HSE predicts that monoclinic Ac1 Cu1 Se2 (space group P2₁/c, no. 14) has a calculated lowest direct bandgap of 1.77 eV. r²SCAN predicts that Ba2ScO2(BO3) (space group Ima2) has a mass density of 5.41 g cm⁻³, an E_compound − E_competing phases of 39 meV per atom and a cohesive energy of 6.38 eV/atom. r2SCAN+rVV10 predicts that monoclinic Bi1 Cd1 Cl1 O2 (space group C2/m, no. 12) has a magnetic moment of 0.0 μ_B/atom. r²SCAN gives tetragonal Dy1 Fe1 Si1 (space group P4/nmm, no. 129) an atomic volume of 18 Å³ per atom. r2SCAN+rVV10 gives cubic Ac1 In1 Te2 (space group Fm3̄m, no. 225) a calculated lowest direct bandgap of 1.11 eV. RPBE gives monoclinic Cr1 S8 Ti6 (001) (space group Pm, no. 6) an Ead of H using RPBE of 0.07 eV. r²SCAN predicts that rhombohedral As3 Rh4 Te2 (space group R3m, no. 160) has an E_f of -0.4 eV/atom. HSE gives Na2PO3 (space group C2/m) a calculated energy band gap of 6.1 eV. r²SCAN predicts that tetragonal Be4 La1 N4 Na1 (space group P4/nbm, no. 125) has a calculated energy band gap of 2.5 eV. GGA-PBE predicts that L10 FeNi (space group P4/mmm) has a mass density of 8.40 g cm⁻³, an E_compound − E_competing phases of -7 meV per atom, a cohesive energy of 4.90 eV/atom and a density of states at the Fermi energy of 0.62 per eV per atom. In the lab, FeNi (tetrataenite, P4/mmm) shows a density of 8.275 g/cm³ (calculated from cell). HSE (25% exact exchange, 33% in cubic BN) defect energies in mass action predicts that a crystal of BAs grown at anion share 0.33 and a temperature of 900 °C, with beryllium doping of 10^18.72 per cm³ has a base-10 logarithm of the hole concentration per cm³ of 18.72 and a chemical-potential supersaturation of -0.152 eV. HSE06+D3 gives tetragonal As1 N1 Th1 Zn1 (space group P4/nmm, no. 129) a magnetic moment of 0.0 μ_B/atom. r2SCAN+rVV10 predicts that rhombohedral Ac1 O4 Pa1 (space group R3̄m, no. 166) has a mass density of 9.78 g cm⁻³, an E_compound − E_competing phases of -126 meV per atom and a cohesive energy of 7.68 eV/atom. r²SCAN predicts that tetragonal As1 Pd3 (space group I4̄, no. 82) has a magnetic moment of 0.0 μ_B/atom. r2SCAN+rVV10 predicts that brannerite-type ZnV₂O₆ (201) has a valence band maximum below the vacuum level of 8.4 eV. r2SCAN+rVV10 gives cubic Pb1 Pd1 Ti1 (331) (space group F4̄3m, no. 216) (remark: may be polar) a surface formation energy of 1.6 J/m². r²SCAN gives pyrite-type PdAs₂ a mass density of 7.77 g cm⁻³, an E_compound − E_competing phases of -101 meV per atom, a cohesive energy of 3.63 eV/atom and a density of states at the Fermi energy of 0.15 per eV per atom. In experiments on it, the density is 7.9 g/cm³. r2SCAN+rVV10 predicts that the (111) surface of RaBeSe2 (space group C2/c) has a surface formation energy of 0.4 J/m². GGA-PBE predicts that BaZrCu4 (space group P6/mmm) has a mass density of 6.56 g cm⁻³, an E_compound − E_competing phases of 61 meV per atom, a cohesive energy of 3.78 eV/atom and a density of states at the Fermi energy of 0.92 per eV per atom. a hybrid's calculation of manganese's light (HSE06 ΔSCF on r2SCAN+U's structure, scaled to measurement) predicts that Zn(H2PO2)2 (space group Pmma) has an emission energy Eem of Mn²⁺ of 1.82 eV. r²SCAN predicts that tetragonal Na₃SbS₄ (space group P4̄2₁c, no. 114) has an E_f of -0.9 eV/atom. r2SCAN+rVV10 predicts that tetragonal Ge2 Ru2 Y1 (space group I4/mmm, no. 139) has a magnetic moment of 0.0 μ_B/atom. r²SCAN gives monoclinic Al1 Mg3 P3 (space group P2/m, no. 10) a magnetic moment of 0.0 μ_B/atom. HSE gives orthorhombic N1 Nb1 O2 Sr1 (space group Ima2, no. 46) a calculated lowest direct bandgap of 2.54 eV. Measurements on N1 Nb1 O2 Sr1 (perovskite, I4/mcm) find a band gap of 1.8 eV (powder, UV-vis diffuse reflectance spectroscopy). drift-diffusion with capture rates from HSE06-corrected PBE levels and PBE couplings predicts that the Te center in silicon of thickness 1.9 µm and doping density 1·10¹⁶ cm⁻³ has a log10 of the dark current per unit area of -19.2 A/cm². HSE gives tetragonal Ge1 Na2 O4 Sr1 (space group P4̄2₁c, no. 114) a calculated lowest direct bandgap of 5.17 eV. GGA-PBE predicts that the (10-11) surface of NbRh3 (space group P63/mmc) has a surface formation energy of 2.6 J/m². r2SCAN+rVV10 gives monoclinic Cl5 Cs3 I1 Sc1 (space group C2/c, no. 15) a mass density of 3.56 g cm⁻³, an E_compound − E_competing phases of 28 meV per atom and a cohesive energy of 3.79 eV/atom. GGA-PBE predicts that NbN on 1.4 nm HfO2 and 0.8 nm SiO2, cap plane with 1 Al, oxygen plane with 3 N, contact plane with 4 Re, second plane with 4 C has a separation work of 6.91 J/m². r2SCAN+U gives a neutral vacant O site (Va_O) in rhombohedral Fe1 Mn2 O6 Ta1 (space group R3, no. 146) a net magnetic moment of the vacancy supercell relative to the pristine supercell of 2 μ_B. r2SCAN+D4 gives orthorhombic Ge1 O1 (space group Pca2₁, no. 29) an E_f of -1.3 eV/atom. As measured, Ge1 O1 (phase not stated) has a formation enthalpy of -261.9 kJ/mol (298.15 K, brown form). effective-mass theory with HSE06 parameters and dopant level predicts that InP with 1.8×10¹⁴ cm⁻³ Mg at −0.165% strain has a binding energy (BE) of 35.4 meV and an rms radius r_rms of 2.98 nm.